DFT results

Formula	Symmetry	System	Method	Remark	Volume [Å³/atom]	experiment
Hf2Co2Au	P4/mbm	-	AM05	-	15.2	-
ordered Ga0.875Al0.125Te0.375Se0.625	P3m1	-	MACE-MPA-0+D3(BJ) (machine-learned potential)	-	26.4	-
Mg2CuAl	P63/mmc	-	MS-PBEl	-	17.7	-
Zr3GeO8	I-42m	at 3 GPa	rigid-ion Morse (force field)	-	10.9	Zr3GeO8 (I-42m) at ambient pressure: volume 10.91 Å³/atom (diffraction)
HfNbF6	Fm-3m	-	DFT-PBEsol	doubtful: a missing or small moment may come from starting with too little spin, or none	17.4	-
MgGa	C2/m	-	DFT-r2SCAN	-	18.9	MgGa (I41/a): volume 19.16 Å³/atom (diffraction)
Ag2HfSe3	C2/m	-	PET-OMat-S (machine-learned potential)	-	24.6	-
TiMo3	Fm-3m	at 5 GPa	SevenNet-0 (machine-learned potential)	-	15.5	-
SiF4	C2/c	-	CHGNet 0.3.0+D3(BJ) (machine-learned potential)	-	14.9	SiF4 (I-43m): volume 15.83 Å³/atom (diffraction)
MgAl2N	P63/mmc	-	DFT-PBEsol	-	13.4	-
Ir2PtMn	Pmmm	-	DFT-r2SCAN	-	14.3	-
Hf3Ru4Zn	R-3m	-	DFT-r2SCAN	-	15.9	-
MgV2O5	Cmcm	-2.4% uniaxial strain along [001]	PET-OMat-S (machine-learned potential)	-	13.1	-
ordered Rb2.5Li0.5Sb0.5As0.5	R3m	-	DFT-r2SCAN	-	39.4	-
Ba4Zr3S10	I4/mmm	+1.5% uniaxial strain along [110]	PBE0	-	26.4	-
BaSn	P63/mmc	-	optPBE-vdW	-	44.1	BaSn (Cmcm): volume 38.53 Å³/atom (diffraction)
RbTlF2	Amm2	-	DFT (LDA)	-	20.7	-
MoAu5	P2/m	(001) plane strained biaxially by -1.6%	EAM (force field)	-	17.0	-
ordered Mg0.25Cd0.25Hg0.5Te	P3m1	-	MACE-MPA-0 (machine-learned potential)	-	36.4	-
NbWCoCu	Pmm2	-	DFT (LDA)	-	13.2	-
Ta2MoTe3S3	Cm	-	optPBE-vdW	-	24.0	-
AgCd2GaS2Se2	Cm	-	DFT-PBEsol	-	24.4	-
La2Y3LuO9	P3m1	-	BEEF-vdW	-	14.8	-
LuCuP2Se6	P-31c	-	r2SCAN+D3(BJ)	-	23.8	-
Mg2SnO4	Cmc21	-	DFT-HSE06	-	10.7	-
Sn2Se	P63/mmc	-	HSEsol	-	25.4	-
ZnPbTi4N2	P-6m2	-0.8% biaxial strain in the (0001) plane	DFT-r2SCAN	-	13.9	-
SrSn3Ti4O12	Amm2	at 12 GPa	MACE-MPA-0+D3(BJ) (machine-learned potential)	-	11.6	-
WSSe	Cm	-	r2SCAN+D3(BJ)	-	19.3	-
ordered Cd0.4Hg0.6Te	I-4m2	-	DFT-PBEsol	-	34.5	-
PbHg2Te3	P-3m1	-	DFT-HSE06	-	29.9	-
La2TaN3O	Immm	-	BEEF-vdW	-	15.1	-